Simulation summary

Compound, Space group, Case, measured, Functional, Result
As2B3P, Imm2, under biaxial strain of +2.4% in the (100) plane, -, GW (G0W0@PBE), computed band gap 1.64 eV
MoN2Nb, P-3m1, -, -, SevenNet-l3i5 (machine-learned potential), heat of formation -0.51 eV per atom
indium(III) telluride (In2Te3), Imm2, -, In2Te3 (F-43m): volume = 35.18 Å³/atom (diffraction), PBE+D3(BJ), mean atomic volume 35.3 Å3/atom
MoSeTe, P63mc, -, -, rev-vdW-DF2, computed E_g^dir 1.239 eV